Calculated properties

Formula, Symmetry, Case, experiment, Functional, Volume [Å³ per atom]
Li3Sb, "Fm-3m, no. 225", -, volume 17.75 Å³/atom (diffraction), MACE-MPA-0 (machine-learned potential), 17.6
Ti3ZrSi3Ge, "Pm, no. 6", +0.8% equibiaxial strain in (001), -, PBE, 16.3